Calculated properties

[r2SCAN+rVV10] Si7C9 (No. 25), at 2 GPa: volume = 12.7 Å3/atom
[PBEsol] Zr2GeSiO8 (No. 115), (100)-plane biaxial strain: +3%: volume = 25.0 Å3/atom
[r2SCAN] rock-salt YSe (No. 225): volume = 23.9 Å3/atom [expt.: volume 23.76 Å³/atom (diffraction)]
[PBEsol] Cd3MgTe4 (No. 6): volume = 34.0 Å3/atom